First-principles data

RbO4Cl in I-42m, on the lattice of KO4Cl by DD-PBE0 -> calculated band gap 10.95 eV
GaAl4BN6 in Cm by HSE06 -> calculated band gap 5.05 eV
MgCdSTe in P3m1 by PBEsol+D3(BJ) -> calculated band gap 0.61 eV
BaSnO$_{3}$ in R-3c, in the PbSnO$_{3}$ lattice by PBEsol -> calculated band gap 1.39 eV; vs expt.: unstrained BaSnO3 (Pm-3m): band gap 3.15 eV (powder, diffuse reflectance)
HfZr$_{3}$Sb$_{2}$ in P1 by optPBE-vdW -> calculated band gap 0.00 eV
Al4N3P in Cm by HSE06 -> calculated band gap 1.19 eV
MgCdZnTe$_{3}$ in Imm2 by r2SCAN -> calculated band gap 1.78 eV
Sn3Be3Se4Te2 in P3m1 by r²SCANh -> calculated band gap 0.46 eV
ZrPd$_{2}$Al in Immm by HSE03 -> calculated band gap 0.00 eV; vs expt.: ZrPd2Al (Heusler, Fm-3m): band gap 0 eV (a metal, no gap)
LaNi$_{3}$Zn$_{2}$ in P6/mmm by r2SCAN -> calculated band gap 0.00 eV
Ta$_{8}$Hg in I4/mmm by r2SCAN -> calculated band gap 0.00 eV
TiTaNbRh in F-43m, in the TiTaMoRh lattice by HSEsol -> calculated band gap 0.00 eV
CsYSTe in R3m by HSE06 -> calculated band gap 1.95 eV
SnSi$_{2}$ in C2/m by HSE06 -> calculated band gap 0.76 eV
ZnTe, [001]–[110] shear strain: +1.5% by DD-RSH-CAM -> calculated band gap 2.36 eV; vs expt.: unstrained ZnTe (cubic, F-43m): band gap 2.25 eV (300 K)
BeSnAs$_{2}$ in I-42d, in the BeSnP$_{2}$ lattice by PBEsol -> calculated band gap 0.38 eV
Al$_{5}$P$_{3}$As$_{2}$ in Imm2 by HSE06 -> calculated band gap 2.13 eV
AgInGeTe$_{4}$ in I-4 by MS-B86bl -> calculated band gap 0.99 eV
Hf$_{4}$C$_{3}$O in Cmmm by HISS -> calculated band gap 0.00 eV
LiBaOH in P4/nmm by DD-RSH-CAM -> calculated band gap 4.26 eV
BiSbSeTe$_{2}$ in P2/m, +1.5% strain applied along the [010] axis by HSE06+D3(BJ) -> calculated band gap 0.16 eV
CaNi$_{2}$Ga in R-3m by HSE06 -> calculated band gap 0.00 eV
La$_{2}$Rh$_{4}$NiPdB$_{2}$ in I4/mmm, +1.5% strain applied along the [001] axis by HSE06 -> calculated band gap 0.00 eV
wurtzite ZnS, +1.5% strain applied along the [1-100] axis by SCAN0 -> calculated band gap 4.37 eV; vs expt.: unstrained ZnS (2H, P63mc): band gap 3.91 eV (2 K, gap at Gamma)
RbNaZrF$_{6}$ in P312 by HSE06 -> calculated band gap 9.32 eV
ZrSn$_{3}$SSe$_{7}$ in P3m1 by HSE06+D3(BJ) -> calculated band gap 0.94 eV
YLuCu2Te4 in P2/m by HSE06 -> calculated band gap 0.98 eV
Cs$_{2}$CaCd$_{2}$Se$_{4}$ in C2/m by HSE06 -> calculated band gap 2.49 eV
YAlN$_{2}$ in P3m1, +3% strain applied along the [1-100] axis by GW (G₀W₀@r²SCAN) -> calculated band gap 2.77 eV
Hf$_{4}$CN$_{3}$ in I4/mmm by r2SCAN -> calculated band gap 0.00 eV
Ga2Al3N5 in I4/mmm, at 6 GPa by PBE0 -> calculated band gap 4.30 eV; vs expt.: Al0.6Ga0.4N (alloy, wurtzite, P63mc): band gap 4.72 eV (film, 295 K, optical transmission)
CuCd$_{2}$GaS$_{4}$ in I-4, in the CuHg$_{2}$GaS$_{4}$ lattice by HISS -> calculated band gap 2.44 eV